compound & space group & case & method & remark & ω$_{max}$(Γ) [cm⁻¹] & experiment \\
\hline
tetragonal ZnAgH$_2$ & P4/mmm, tetragonal & - & DFT (PBEsol) & without LO-TO splitting & 1738 & - \\
hexagonal SnIn$_2$Ti$_{12}$Si & P-6m2, hexagonal & - & MACE-MPA-0 (machine-learned potential) & without LO-TO splitting & 238 & - \\
tetragonal Pt$_2$Al & I4/mmm, tetragonal & - & DFT (PBEsol) & without LO-TO splitting & 351 & - \\
hexagonal CuRh & P-6m2, hexagonal & - & DFT (PBEsol) & without LO-TO splitting & 265 & - \\
trigonal Al$_2$NP & P3m1, trigonal & +2% (0001) biaxial strain & DFT (PBEsol) & without LO-TO splitting & 642 & - \\
NaCl-type AgI & - & - & DFT (PBE) & without LO-TO splitting & 49 & AgI (P63mc): highest zone-centre phonon 112 cm⁻¹ (nanostructure, Raman scattering) \\
NbAs & I41md & on the lattice of NbP & PET-OMAD-S (machine-learned potential) & without LO-TO splitting & 338 & unstrained NbAs (non-centrosymmetric body-centred tetragonal (NbAs type), I41md): highest zone-centre phonon 268.2 cm⁻¹ (single crystal, 300 K, polarized micro-Raman) \\
trigonal MgGeN$_2$ & P3m1, trigonal & - & DFT (PBE) & without LO-TO splitting & 809 & - \\
cubic Sn$_3$Na & Pm-3m, cubic & -2.4% [001] uniaxial strain & MACE-MPA-0 (machine-learned potential) & without LO-TO splitting & 155 & - \\
trigonal VTaCN & P31m, trigonal & - & PET-OMAD-S (machine-learned potential) & without LO-TO splitting & 689 & - \\
t-Te & - & uniaxial ε_[1-100] = +2.4%, ε$_⊥$ = 0 & DFT (PBEsol) & without LO-TO splitting & 127 & unstrained Te (crystalline tellurium, P3121): highest zone-centre phonon 142 cm⁻¹ (Raman scattering) \\
orthorhombic Ga$_3$InAs$_4$ & Amm2, orthorhombic & +4.5% (001) biaxial strain & DFT (r2SCAN) & without LO-TO splitting & 239 & - \\
trigonal HgPbI$_4$ & P3m1, trigonal & - & PET-OMat-S+D3(BJ) (machine-learned potential) & without LO-TO splitting & 129 & - \\
wurtzite InN & - & -1% (11-20) biaxial strain & SevenNet-l3i5+D3(BJ) (machine-learned potential) & without LO-TO splitting & 574 & InN (F-43m): highest zone-centre phonon 457 cm⁻¹ (film, Raman scattering) \\
InGa2P2As & P3m1 & - & GFN1-xTB (tight binding) & without LO-TO splitting & 339 & - \\
monoclinic NbMoVO$_6$ & Cm, monoclinic & - & PET-OMat-S (machine-learned potential) & without LO-TO splitting & 705 & - \\
rhombohedral ScCl$_3$ & R-3, rhombohedral & +1.5% (0001) biaxial strain & PET-OMat-S+D3(BJ) (machine-learned potential) & without LO-TO splitting & 341 & - \\
tetragonal TiSnO$_4$ & I4$_1$md, tetragonal & with the lattice vectors of GeTiO$_4$ & DFT (PBE) & without LO-TO splitting & 890 & - \\
tetragonal Bi$_4$Mn$_2$CaBa & P4mm, tetragonal & - & SevenNet-l3i5 (machine-learned potential) & not the ground state; without LO-TO splitting & 128 & - \\
hexagonal MoP & P-6m2, hexagonal & +1% (10-10) biaxial strain & SevenNet-l3i5 (machine-learned potential) & without LO-TO splitting & 365 & unstrained MoP (P-6m2): highest zone-centre phonon 409 cm⁻¹ (single crystal, Raman at room temperature) \\
rhombohedral LaCsS$_2$ & R-3m, rhombohedral & +3% biaxial strain in (0001), no Poisson relaxation & DFT (PBE) & without LO-TO splitting & 221 & - \\
monoclinic Al$_6$As$_5$Sb & Cm, monoclinic & - & PET-OMat-S (machine-learned potential) & without LO-TO splitting & 367 & - \\
naquite (FeSi) & - & -1.5% [111] uniaxial strain & DFT (PBEsol) & without LO-TO splitting & 495 & unstrained FeSi (cubic B20, P213): highest zone-centre phonon 436 cm⁻¹ (Raman scattering) \\
tetragonal GaSc$_3$YN$_5$ & I4mm, tetragonal & - & MACE-MPA-0 (machine-learned potential) & without LO-TO splitting & 685 & - \\